SevenNet-l3i5 (machine-learned potential) predicts that RuZr2N3 (space group P-3m1) (remark: without LO-TO splitting) has a highest zone-center phonon of 469 cm-1.
Tersoff (force field) gives orthorhombic SiGe7 (space group No. 25) (+2.25% shear deformation between [100] and [010]) (remark: without LO-TO splitting) a highest zone-center phonon of 424 cm-1.
PBE0 predicts that Cu2FeSnS4 (space group Fmm2) (+0.5% uniaxial strain along [100]) has a largest spin moment on one atom of 3.414 μB.
r2SCAN+D3(BJ) gives rhombohedral LaYAl2O6 (space group No. 155) (+3.6% strain along [11-20], no Poisson relaxation) (remark: doubtful: the cells may differ in a second way, such as a distortion that only some of them made, so their differences needn't come from the stated change) a lowest optical phonon at the zone centre (negative if imaginary) of -76.88 cm⁻¹ and a mean electronic relative permittivity of 4.146.
DFT-LDA gives cubic dicobalt phosphide (space group No. 225) (+2.25% biaxial strain parallel to (001)) a density of states within about 0.2 eV of the Fermi level of 0.555 states/eV per atom, a mean Fermi velocity of 4.619 10⁵ m/s, an energy relative to the unstrained cell of 18.00 meV/atom and a mean in-plane stress, positive in tension of 11.28 GPa.
PBE+D3(BJ) predicts that trigonal Sb2AlAs3 (space group No. 156) (remark: doubtful: it relaxed to a cell whose proportions differ from the given one's by over 8%) has a formation energy of 0.08 eV/atom.
GGA-PBEsol predicts that a sheet of TiSnSe4 (on the lattice of HfSnSe4) (remark: doubtful) has a density of states within about 0.2 eV of the Fermi level of 0.246 states/eV per atom.
WC predicts that tetragonal Ag2CoMnO4 (space group No. 119) has a magnetic moment of 0.72 μB/atom.
GGA-PBEsol predicts that tetragonal Sr2FeO3Cl (space group No. 129) (+3% [110] uniaxial strain) has a volume of 15.6 Å³/atom. In experiments on unstrained Sr2FeO3Cl (P4/nmm), the volume is 15.72 Å³/atom (diffraction).
MEAM (force field) gives rhombohedral Mn3Co4 (space group No. 166) (-3% biaxial strain parallel to (0001)) a volume of 11.1 Å³/atom.
PBE+D3 predicts that GaInAsSb (space group Pmm2) (+2.25% shear strain between [100] and [010]) has an energy relative to the unstrained cell of 0.793 meV/atom and a shear stress of 0.390 GPa.
r²SCAN gives rhombohedral Li2TaNbO6 (space group No. 146) a calculated band gap of 3.94 eV.
GGA-PBEsol gives a two-dimensional (2D) nanosheet of Ge3Si3P4As2 (biaxial in-plane strain ε = +1%) an energy relative to the unstrained cell of 1.846 meV/atom and a mean in-plane stress, positive in tension of 0.951 N/m.
GGA-PBEsol gives tetragonal In2AlN3 (space group No. 119) (using the Ga2AlN3 cell parameters) (remark: doubtful) a static dielectric constant of 9.4.
rSCAN gives tetragonal GeSiO4 (space group No. 82) a calculated smallest direct gap of 5.503 eV.
PET-MAD-S 1.6 (machine-learned potential) gives trigonal Mo2ZrN3 (space group No. 164) (+2% equibiaxial strain in (0001), other strain components zero) an energy relative to the unstrained cell of 16.60 meV/atom and a mean in-plane stress, positive in tension of 11.97 GPa.